Task: estimate the DFT-PBEsol result for Sr2HfZrO6 (I4/m) (remark: doubtful: the cell and its end members may not have kept one structure).
Answer: mixing enthalpy with respect to I4/mcm SrHfO3 and I4/mcm SrZrO3 0.159 meV/atom

Task: estimate the DFT-PBE result for Al3As2P (Cmc21).
Answer: formation energy -0.53 eV/atom

Q: What does RPBE give for the (110) surface of PtNiSi2 (P4mm) (9.2 Å film) (remark: doubtful: it includes the strain energy of another functional's geometry)?
A: The E_surf is 0.44 J m-2.

Q: What does DFT-PBEsol give for a neutral vacant Co site (site 2 of 2) in TaMoCo6 (P-6m2) (calculated in a cell of 24 atoms)?
A: The average nearest-neighbor outward relaxation at the defect site is -0.015 Å and the maximum host-atom displacement is 0.105 Å.

Task: estimate the revPBE result for Sn3SiGe4 (P-43m).
Answer: electronic density of states near the Fermi level (within about 0.4 eV) 0.066 states/eV per atom and mixing enthalpy with respect to F-43m SiGe and F-43m SnGe 32.10 meV/atom

Task: estimate the DFT-PBE result for a neutral Hf vacancy in HfNbCN (P-6m2) (32-atom cell, from the pure elements) (remark: doubtful: it includes the strain energy of another functional's geometry).
Answer: defect formation energy 4.89 eV

Q: What does DFT-PBE give for SnGe2C3(010) surface (Imm2) (d_slab = 10.0 Å, hydrogen termination)?
A: The ionization potential is 4.29 eV.

Task: estimate the DFT-PBE result for ordered TiSi0.5Sn0.5 (Pmn21).
Answer: lattice constant a 3.825 Å, lattice parameter b 6.943 Å, length of lattice vector c 5.360 Å, calculated density 5.658 g/cm^3, average distance from each atom to its closest neighbor 2.627 Å and minimum atomic pair distance r_min 2.594 Å

Q: What does HSE06@PBE give for a two-dimensional crystal of gallium(II) sulfide (R3m) (1 ML)?
A: The conduction band minimum below the vacuum level is 3.48 eV.

Q: What does DFT-PBE give for a (001)-oriented surface of vaesite (nickel disulfide) (11.0 Å thick)?
A: The electronic density of states near the Fermi level (within about 0.2 eV) is 0.680 states/eV per atom.

Task: estimate the DFT-PBE result for full-Heusler Ni2MnSn(110) surface (4.2 Å thick) (remark: doubtful: it includes the strain energy of another functional's geometry).
Answer: E_surf 1.37 J m-2

Task: estimate the DFT-r2SCAN result for SrSO3 (P21/m).
Answer: formation energy -2.37 eV/atom
Experiment gives SrSO3 (phase not stated) a formation enthalpy of -1177 kJ/mol, or -2.44 eV/atom (298 K).

Q: What does DFT-PBE give for nickel(111) surface (Fm-3m) (9.9 Å thick) (remark: doubtful: it includes the strain energy of another functional's geometry)?
A: The E_surf is 2.17 J m-2.
Experimentally, Ni (Fm-3m) has a mean surface energy of 2.28 J/m² (crystal-vapor).

Q: What does PET-OMat-S (machine-learned potential) give for NaLiY2S4 (C2/m)?
A: The polycrystalline shear modulus in the Voigt-Reuss-Hill approximation is 27.86 GPa, the polycrystalline Young's modulus (Hill) is 69.42 GPa and the VRH Poisson's ratio is 0.246.

Task: estimate the DFT (LDA) result for a neutral Ga vacancy in zinc-blende GaN (F-43m) (32-atom cell, N-rich).
Answer: defect formation energy 6.40 eV

Q: What does SevenNet-l3i5 (machine-learned potential) give for Al8P4Sb3As (R3m)?
A: The formation energy is -0.38 eV/atom.

Q: What does DFT-PBE give for magnesium metagermanate(001) surface (C2/m) (17.2 Å thick)?
A: The ionization potential is 6.26 eV.

Q: What does DFT-PBE give for the (11-20) surface of hexagonal CsMgCl3 (P63/mmc) (11.2 Å film)?
A: The conduction band minimum below the vacuum level is 2.19 eV.

Q: What does DFT-PBEsol give for substitutional N in a sheet of carbon (1 out of 32) (remark: doubtful: the moment doesn't fit the electron count, so bands are partly filled on this k-mesh)?
A: The computed E_LUMO − E_HOMO is 0.000 eV.

Task: estimate the PW91 result for the (11-20) surface of SrPtAs (P63/mmc) (4.3 Å film).
Answer: E_vac − E_F 3.50 eV

Q: What does DFT-r2SCAN give for a substitutional Sr impurity at the Ba site in BaPtSi3 (I4mm) (1 out of 5)?
A: The energy of substitution is -0.20 eV.

Q: What does DFT-PBE give for BiInAsSb (R3m)?
A: The electronic density of states near the Fermi level (within about 0.2 eV) is 0.620 states/eV per atom.

Task: estimate the PET-MAD-S 1.6+D3(BJ) (machine-learned potential) result for ordered ZrBr1.5Cl2.5 (P1).
Answer: volume 29.4 A^3/atom

Q: What does DFT (LDA) give for MnZnS2 (P4/mmm)?
A: The volume is 14.9 A^3/atom.

Q: What does LAK give for a substitutional N impurity at the O site (site 2 of 4) in MgCdS2O8 (Amm2) (x_N = 12.5%)?
A: The net spin magnetic moment per cell is 1 μB and the maximum spin magnetic moment on a single atom is 0.580 μB.

Q: What does DFT-PBE give for silver aluminum telluride (R-3m)?
A: The electronic density of states near the Fermi level (within about 0.2 eV) is 0.355 states/eV per atom and the Fermi-surface average of v_F is 5.104 10⁵ m/s.

Q: What does DFT (LDA) give for HfMoSe3Te (P3m1)?
A: The electronic density of states near the Fermi level (within about 0.4 eV) is 0.400 states/eV per atom.

Task: estimate the DFT-r2SCAN result for PbSnSSe(11-20) surface (P3m1) (4.1 Å thick).
Answer: conduction band minimum below the vacuum level 3.36 eV

Q: What does r²SCAN+D3(BJ) give for a substitutional Cd impurity at the Sb site in antimony tribromide (R-3) (1 out of 8)?
A: The lattice constant a is 7.012 Å, the length of lattice vector c is 19.00 Å, the average distance from the dopant site to its 6 nearest neighbors is 2.780 Å and the per-atom volume change ΔV/V_0 is -5.191 %.

Q: What does HSE06@PBE give for m-hafnia(010) surface (10.4 Å thick)?
A: The computed E_g (direct) is 3.291 eV.
When bulk HfO2 (monoclinic, P21/c) is measured, the smallest direct gap is 5.61 eV (powder, 300 K, diffuse reflectance).

Task: estimate the rev-vdW-DF2 result for a sheet of SnO2 (P63mc) (2 layers).
Answer: energy of cleavage 0.33 J m-2

Task: estimate the DFT-PBEsol result for neutral interstitial H in spinel magnesium orthosilicate (calculated in a cell of 28 atoms).
Answer: maximum host-atom displacement 0.273 Å